NaSbOCl4 [No. 12] | rVV10 | arithmetic mean of the Voigt and Reuss shear moduli 14.31 GPa | aggregate Young's modulus Y (VRH) 36.72 GPa | Poisson's ratio (Voigt–Reuss–Hill average) 0.283
L10 AuPd [P4/mmm] | r2SCAN | mean atomic volume 16.3 Å3/atom
LuPd2Sn [Fm-3m], +0.75% shear strain between [001] and [110] | HSE06 | DOS near EF (about ±0.2 eV) 0.345 states/eV per atom | average Fermi velocity 7.318 10⁵ m/s | strain energy Es 0.048 meV per atom | shearing stress (τ) 0.240 GPa
Pd2CuSn2 [P-3m1] | WC (remark: without LO-TO splitting) | highest-frequency Γ mode without LO–TO splitting 188 cm^-1
BaCaGe4O10 [No. 1] | PBEsol | mean atomic volume 12.0 Å3/atom
Ca2CdSeO6 [R-3] | r2SCAN (remark: without LO-TO splitting) | highest-frequency Γ mode without LO–TO splitting 712 cm^-1
Pt3SeS5 [No. 146] | r2SCAN+D3(BJ) | calculated Eg (direct) 0.971 eV
Ga3P2Sb [No. 119], P = 1.5 GPa | PBEsol (remark: without LO-TO splitting) | highest-frequency Γ mode without LO–TO splitting 351 cm^-1 [measured: Ga3P2Sb (alloy, F-43m): highest zone-centre phonon 335 cm⁻¹ (film, Raman scattering)]
Ti3Cu4 [I4/mmm], -1% uniaxial strain along [001] | HSE06 | DOS near EF (about ±0.2 eV) 0.303 states/eV per atom | spin polarization ratio near the Fermi energy -5.05 % | max. atomic spin moment ms 0.555 μ_B | strain energy Es 0.711 meV per atom | axial stress under uniaxial loading (tensile positive) -1.434 GPa [measured: unstrained Ti3Cu4 (I4/mmm): ordered moment 0.17 μB (single crystal, for Ti, 5 K, single-crystal neutron diffraction)]
orthorhombic zirconium(IV) molybdate, under uniaxial strain of -2% in the [001] direction | r2SCAN+SOC | strain energy Es 2.131 meV per atom | axial stress under uniaxial loading (tensile positive) -1.865 GPa
LaCo2Ge2 [No. 139] | PET-OMat-S (machine-learned potential) | mean atomic volume 17.3 Å3/atom
Y2NiN2 [I4/mmm] | PBEsol | crystal density 6.308 g/cm^3 | average nearest-neighbour interatomic distance 2.030 Å | a-axis lattice constant 3.424 Å | c 11.88 Å | mean Ni-site bond distance (CN = 2) 1.861 Å
indium gallium zinc oxide [No. 160], biaxially strained by -2% in the (0001) plane | vdW-DF3-opt2 | strain energy Es 9.301 meV per atom | average in-plane stress (σxx + σyy)/2 (tensile > 0) -5.978 GPa
ScIr2RhB2 [Cmmm] | PBEsol | DOS near EF (about ±0.2 eV) 0.416 states/eV per atom | arithmetic mean of the Voigt and Reuss shear moduli 117.3 GPa | aggregate Young's modulus Y (VRH) 306.3 GPa | Poisson's ratio (Voigt–Reuss–Hill average) 0.305 | longitudinal wave speed cL in a polycrystal 5.868 km s⁻¹ | aggregate shear-wave velocity VS 3.106 km s⁻¹
FePt5 [No. 65] | HISS | DOS near EF (about ±0.2 eV) 0.305 states/eV per atom | spin polarization ratio near the Fermi energy -26.10 % | max. atomic spin moment ms 3.840 μ_B
SrCaRh4Sn4 [No. 65], under uniaxial strain of +3% in the [001] direction | r2SCAN | mean atomic volume 22.4 Å3/atom
MoWGe2Si2 [No. 65] | r2SCAN | DOS near EF (about ±0.2 eV) 0.097 states/eV per atom | Drude ħω_p (rms average over x, y and z) 2.388 eV | (ρλ)_avg over directions 58.12 10⁻¹⁶ Ω m²
2H-SnS2 [P-3m1], +1.2% shear strain between [0001] and [11-20] | LDA | calculated E_gap 1.23 eV [measured: unstrained SnS2 (hexagonal, P-3m1): band gap 2.3 eV]
chalcopyrite zinc germanium diphosphide, sheared by +2.25% between the [100] and [001] axes | HSE06 | calculated Eg (direct) 2.001 eV [measured: unstrained ZnGeP2 (chalcopyrite, I-42d): smallest direct gap 2.37 eV (300 K, A transition, pseudodirect material)]
Cs2SCl4IBr [I4mm] | PBEsol | E_f -1.08 eV atom⁻¹
NaSr2InI6 [No. 146] | MACE-MPA-0 (machine-learned potential) | arithmetic mean of the Voigt and Reuss shear moduli 4.92 GPa | aggregate Young's modulus Y (VRH) 13.26 GPa | c11 19.45 GPa | c12 11.52 GPa | c13 11.94 GPa | c33 20.52 GPa
NbZr2 [No. 191] | SOGGA | E_f 0.17 eV atom⁻¹
Ga2Al3P5 [R3m] | TPSS (remark: doubtful: it includes the strain energy of another functional's geometry) | E_f -0.56 eV atom⁻¹
Ba2CrSbSO5 [No. 107] | WC | magnetization M 0.30 μ_B/atom